| Compound | Symmetry | Case | Method | Remark | Result | lab value |
|---|---|---|---|---|---|---|
| Hf<sub>3</sub>TaSe<sub>6</sub>Te<sub>2</sub> | P2/m, #10 | - | r2SCAN+rVV10 | - | average volume per atom 25.8 Å3/atom | - |
| MgInNO | Pmc2<sub>1</sub>, #26 | - | HSE06 | - | average volume per atom 13.9 Å3/atom | - |
| Mg<sub>2</sub>Cd<sub>2</sub>HgSeTe<sub>4</sub> | Cm, #8 | - | r2SCAN | - | theoretical E<sub>gap</sub> 1.22 eV | - |
| TaNb<sub>2</sub>Co<sub>2</sub>Mo | Cmmm, #65 | - | r2SCAN | - | average volume per atom 14.9 Å3/atom | - |
| TlCdRhCl6 | P312 | +1% biaxial strain in the (10-10) plane | HSE06 | without LO-TO splitting | highest optical phonon frequency at Γ 316 1/cm | - |
| Sc<sub>2</sub>TeSe | R3m, #160 | - | PET-OMat-S (machine-learned potential) | - | compression modulus 72 GPa | - |
| ZrWO<sub>4</sub> | Pc, #7 | - | PET-MAD-S 1.6 (machine-learned potential) | - | average volume per atom 11.1 Å3/atom | - |
| In<sub>4</sub>AlN<sub>5</sub> | I-4m2, #119 | - | LAK | - | hole eff. mass (directional harmonic avg.) 0.256 m_e | - |
| Mg<sub>4</sub>Au<sub>4</sub>Al<sub>3</sub>Ga | P-43m, #215 | - | MACE-MPA-0 (machine-learned potential) | - | average volume per atom 20.4 Å3/atom | - |
| CaMgHfZrN<sub>4</sub> | P2/m, #10 | - | LDA | doubtful | effective mass of electrons 0.27 m_e | - |
| Zr<sub>3</sub>MoRu<sub>2</sub> | P4/mmm, #123 | - | r2SCAN | - | lattice parameter a 3.272 angstrom; c 9.936 angstrom; ρ 8.925 g cm⁻³; mean NN distance 2.837 angstrom | - |
| ZrTaPt | P4/nmm, #129 | - | r2SCAN | - | average volume per atom 19.0 Å3/atom | - |
| TaNi2Al | Fm-3m | - | EAM (force field) | - | average volume per atom 13.7 Å3/atom | - |
| Y<sub>2</sub>RuAl | P4/mmm, #123 | - | MACE-MPA-0 (machine-learned potential) | - | compression modulus 84 GPa | - |
| CsSrH<sub>2</sub>F | P4/mmm, #123 | external pressure of 0.5 GPa | r2SCAN | without LO-TO splitting | highest optical phonon frequency at Γ 1086 1/cm | - |
| delafossite YCuO2 | R-3m | -1% biaxial strain in the (11-20) plane | r2SCAN | - | strain energy per atom 2.560 meV atom⁻¹; mean in-plane stress σ<sub>∥</sub> (positive = tensile) -2.696 GPa | - |
| LaScO3 | R3c | on the lattice of YScO3 | GW (G0W0 from r2SCAN) | - | theoretical minimum direct energy gap 6.683 eV | unstrained LaScO3 (Pnma): band gap 6.0 eV (onset of optical conductivity) |
| BaO | P63mc | on the lattice of PbO | vdW-DF2 | - | theoretical minimum direct energy gap 2.421 eV | unstrained BaO (NaCl type, Fm-3m): smallest direct gap 3.98 eV (single crystal, 2 K, direct gap at X point) |
| Hg<sub>3</sub>HfTi<sub>2</sub>N<sub>6</sub> | C2/m, #12 | - | PBEsol | - | formation energy per atom -0.59 eV atom⁻¹ | - |
| MgAl<sub>2</sub>Se<sub>4</sub> | P-42m, #111 | - | PBEsol | - | average high-frequency dielectric constant 5.711; zero-frequency electronic refractive index (directional average) 2.390; signed birefringence (n<sub>ε</sub> − n<sub>ω</sub>) -0.084 | - |
| Hf<sub>3</sub>TiPd<sub>2</sub> | P4mm, #99 | -2.4% (001) biaxial strain, out-of-plane dimension fixed | PBEsol | - | near-Fermi-level density of states (DOS, window half-width ≈ 0.2 eV) 0.647 states/eV per atom; strain energy per atom 22.26 meV atom⁻¹; mean in-plane stress σ<sub>∥</sub> (positive = tensile) -8.737 GPa | - |
| Tl4SbPBi2 | I-4 | - | MACE-MPA-0 (machine-learned potential) | without LO-TO splitting | highest optical phonon frequency at Γ 229 1/cm | - |
| Ti6GaAs2 | P-62m | - | mBEEF | - | near-Fermi-level density of states (DOS, window half-width ≈ 0.2 eV) 0.406 states/eV per atom | - |
| MgHfPd2 | Fm-3m | +2% biaxial strain in the (111) plane | PET-OMat-S (machine-learned potential) | - | strain energy per atom 8.201 meV atom⁻¹; mean in-plane stress σ<sub>∥</sub> (positive = tensile) 3.755 GPa | - |
| B<sub>2</sub>PAs | P-4m2, #115 | - | DSH | - | theoretical E<sub>gap</sub> 1.80 eV | - |
| LaPtZnAl<sub>2</sub> | I4mm, #107 | - | HSE06 | without LO-TO splitting | highest optical phonon frequency at Γ 303 1/cm | - |
| cadmium cyanamide (CdCN<sub>2</sub>) | I-4m2, #119 | - | r2SCAN | - | formation energy per atom 0.02 eV atom⁻¹ | - |
| AuGaS<sub>2</sub> | R-3m, #166 | - | PET-OMAD-S (machine-learned potential) | without LO-TO splitting | highest optical phonon frequency at Γ 439 1/cm | - |
| SrZrP<sub>2</sub>O<sub>8</sub> | P-3m1, #164 | - | PBEsol | without LO-TO splitting | highest optical phonon frequency at Γ 1175 1/cm | - |
| TaNbMo2 | Fm-3m | - | PBEsol | without LO-TO splitting | highest optical phonon frequency at Γ 250 1/cm | - |
| VRh<sub>3</sub> | Pm-3m, #221 | +1.5% strain along [111], no Poisson relaxation | PBEsol | - | lowest zone-center optical phonon frequency (negative if imaginary) 102.8 1/cm | - |
| SrAlGaB<sub>2</sub>O<sub>7</sub> | R3, #146 | - | optPBE-vdW | - | theoretical E<sub>gap</sub> 4.17 eV | - |